First-principles data

Q: What does DFT (r2SCAN) give for ordered ReSi0.5Ge0.5 (space group P2_1, No. 4)?
A: The density of states within about 0.2 eV of the Fermi level is 0.658 states/eV per atom, the shear modulus (Hill average) is 88.78 GPa, the Young's modulus (Hill average) is 237.7 GPa, the Poisson's ratio (Hill average) is 0.339, the longitudinal speed of sound in a polycrystal is 5.116 km/s and the transverse speed of sound in a polycrystal is 2.528 km/s.

Task: estimate the DFT-LDA result for MnPd2Al4 (space group R-3m, No. 166) (same cell size and shape as MnNi2Al4).
Answer: density of states within about 0.2 eV of the Fermi level 0.619 states/eV per atom, spin polarisation near the Fermi level -58.25 %, largest spin moment on one atom 1.270 μB, magnetocrystalline anisotropy (positive for an easy axis) -0.007 meV/atom, magnetocrystalline anisotropy per volume (positive for an easy axis) -0.085 MJ/m³ and orbital moment of the most magnetic element 0.053 μB

Q: What does DFT (PBEsol) give for FeCoMnNi (space group P2/m, No. 10) (remark: not the ground state)?
A: The density of states within about 0.2 eV of the Fermi level is 1.401 states/eV per atom, the mean Fermi velocity is 2.322 10⁵ m/s, the spin polarisation near the Fermi level is 40.70 % and the largest spin moment on one atom is 2.017 μB.

Q: What does r²SCAN+D3(BJ) give for 2H-tantalum disulfide (space group P6_3/mmc, No. 194)?
A: The density of states within about 0.2 eV of the Fermi level is 0.759 states/eV per atom.

Q: What does HSEsol give for tetragonal molybdenum monoboride (under uniaxial strain of +2% in the [001] direction)?
A: The density of states within about 0.2 eV of the Fermi level is 0.261 states/eV per atom, the energy relative to the unstrained cell is 6.444 meV/atom and the uniaxial stress, positive in tension is 10.24 GPa.

Task: estimate the DFT (r2SCAN) result for Nb3CoNi2Si3 (space group P3m1) (remark: doubtful: the average over energy may be far from the value at the Fermi level itself, and can even change the other way).
Answer: density of states within about 0.2 eV of the Fermi level 0.433 states/eV per atom

Q: What does DFT (PBEsol) give for Al3NbMo4 (space group P4/mmm)?
A: The density of states within about 0.2 eV of the Fermi level is 0.627 states/eV per atom.

Q: What does DFT (PBEsol) give for CaLaIr4As4 (space group P4/mmm) (+1.5% biaxial strain in the (001) plane)?
A: The density of states within about 0.2 eV of the Fermi level is 0.544 states/eV per atom, the energy relative to the unstrained cell is 5.370 meV/atom and the mean in-plane stress, positive in tension is 3.066 GPa.

Q: What does r²SCAN+SOC give for CrCu3 (space group Pm-3m, No. 221) (remark: not the ground state)?
A: The density of states within about 0.2 eV of the Fermi level is 0.401 states/eV per atom, the largest spin moment on one atom is 3.743 μB and the largest orbital moment on one atom, in size is 0.014 μB.

Q: What does DFT (r2SCAN) give for TaAl (space group P4/mmm)?
A: The density of states within about 0.2 eV of the Fermi level is 0.383 states/eV per atom and the mean Fermi velocity is 6.159 10⁵ m/s.

Q: What does BEEF-vdW give for Hf2CS MAX phase (space group P6_3/mmc, No. 194) (under biaxial strain of -2% in the (0001) plane)?
A: The density of states within about 0.2 eV of the Fermi level is 0.172 states/eV per atom, the energy relative to the unstrained cell is 12.95 meV/atom and the mean in-plane stress, positive in tension is -7.100 GPa.

Task: estimate the DFT (PBEsol) result for ordered In0.75Ga0.25Te (space group Pmmm, No. 47) (under uniaxial strain of -2.4% in the [010] direction).
Answer: density of states within about 0.2 eV of the Fermi level 0.427 states/eV per atom, energy relative to the unstrained cell 3.555 meV/atom and uniaxial stress, positive in tension -1.990 GPa

Task: estimate the DFT (PBEsol) result for Hf3ZrP4O2 (space group Amm2, No. 38).
Answer: density of states within about 0.2 eV of the Fermi level 0.161 states/eV per atom

Q: What does DFT-LDA give for CeAl (space group Cmcm, No. 63)?
A: The density of states within about 0.2 eV of the Fermi level is 2.288 states/eV per atom and the mean Fermi velocity is 1.822 10⁵ m/s.

Q: What does DFT (r2SCAN) give for Mg4Pd3In (space group P4/mmm) (-2.4% uniaxial strain along [001])?
A: The density of states within about 0.2 eV of the Fermi level is 0.323 states/eV per atom.

Q: What does rev-vdW-DF2 give for CePt4In (space group F-43m, No. 216) (under biaxial strain of +1% in the (001) plane) (remark: doubtful: the smearing may have much effect on the result)?
A: The density of states within about 0.2 eV of the Fermi level is 1.081 states/eV per atom.

Task: estimate the AM05 result for HfFeNi6 (space group P4/mmm, No. 123) (uniaxially strained by +2% along [001], zero transverse strain).
Answer: density of states within about 0.2 eV of the Fermi level 0.577 states/eV per atom, spin polarisation near the Fermi level -32.50 % and largest spin moment on one atom 3.004 μB

Task: estimate the DFT (PBEsol) result for AgCu (space group P2_1/m, No. 11).
Answer: density of states within about 0.2 eV of the Fermi level 0.310 states/eV per atom

Task: estimate the vdW-DF-cx result for Y5PAs4 (space group Immm) (+2.4% biaxial strain in the (001) plane).
Answer: density of states within about 0.2 eV of the Fermi level 0.108 states/eV per atom

Task: estimate the DFT (PBEsol) result for IrPt2PdSi4 (space group Pm, No. 6) (under uniaxial strain of -2.4% in the [001] direction).
Answer: density of states within about 0.2 eV of the Fermi level 0.230 states/eV per atom, energy relative to the unstrained cell 5.673 meV/atom and uniaxial stress, positive in tension -5.100 GPa

Task: estimate the DFT (PBEsol) result for V6CSb (space group R-3, No. 148).
Answer: density of states within about 0.2 eV of the Fermi level 0.927 states/eV per atom

Task: estimate the LDA (VWN) result for V7Ru (space group I4/mmm).
Answer: density of states within about 0.2 eV of the Fermi level 1.103 states/eV per atom

Task: estimate the DFT (r2SCAN) result for FeAl (space group Pm-3m) (+2% uniaxial strain along [110], other dimensions held) (remark: doubtful: the run may have ended in a false, metastable or unconverged electronic or spin state).
Answer: density of states within about 0.2 eV of the Fermi level 1.096 states/eV per atom, mean Fermi velocity 3.296 10⁵ m/s, spin polarisation near the Fermi level -56.58 %, largest spin moment on one atom 1.907 μB, energy relative to the unstrained cell 28.59 meV/atom and uniaxial stress, positive in tension -8.294 GPa
Experiment gives unstrained FeAl (Pm-3m) an ordered moment of 0 μB (for Fe).

Q: What does WC give for Ga5NAs3Sb (space group R3m, No. 160)?
A: The density of states within about 0.2 eV of the Fermi level is 0.084 states/eV per atom.